DFT results

GGA-PBE predicts that an O atom occupying a N lattice site (next to 2 Ge and 1 Si) in hexagonal ordered Ge1.5Si1.5N4 (P-6) (1 in 16) has a calculated widest gap in the density of states around EF of 2.007 eV and a calculated energy gap between occupied and unoccupied states of 0.000 eV.

GGA-PBE gives a Si atom occupying a P lattice site in hexagonal Na3P (1 in 6) a net spin magnetic moment per cell of 1 μ_B and a largest single-site spin moment (m_max) of 0.628 μ_B.

HSE gives a neutral Al-site vacancy (6-fold site) in monoclinic Al3N6Sc2Y (Cm) (24-atom cell) (remark: doubtful) a calculated widest gap in the density of states around EF of 1.410 eV.

PBE+D3(BJ) gives monoclinic NbTe4W (Cm) a cell parameter a of 13.45 angstrom, a unit cell dimension b of 3.579 angstrom, a cell parameter along the c axis of 6.178 angstrom, a mass density of 8.898 g/cc, a mean nearest-neighbour (NN) spacing of 2.726 angstrom and a β (conventional cell) of 98.91 deg.

r2SCAN+rVV10 predicts that Al has a free-carrier plasma energy averaged over all directions of 12.38 eV and a ρ0λ averaged over transport directions of 5.219 10⁻¹⁶ Ω m². In the lab, it shows a plasma energy of 14.75 eV (fcc, optical) and a product of resistivity and mean free path of 7.6 10⁻¹⁶ Ω m² (single crystal, by Fuchs' model, residual resistivity against thickness).

GGA-PBE gives a (010) surface slab of NiPtSi2 (about 12 Å thick (on the ordered crystal's own axes)) an E_vac − EF of 4.71 eV.

GGA-PBEsol gives β-MnNi(110) surface (12.2 Å film) a total magnetic moment per atom of 2.15 μB per atom.

HSE predicts that a S atom occupying a Se lattice site in cubic Cu3Se4Ta (P-43m) (1 in 16) has a calculated widest gap in the density of states around EF of 2.415 eV and a calculated energy gap between occupied and unoccupied states of 2.415 eV. In the lab, undoped Cu3Se4Ta (P-43m) shows a band gap of 2.43 eV (powder, optical absorption).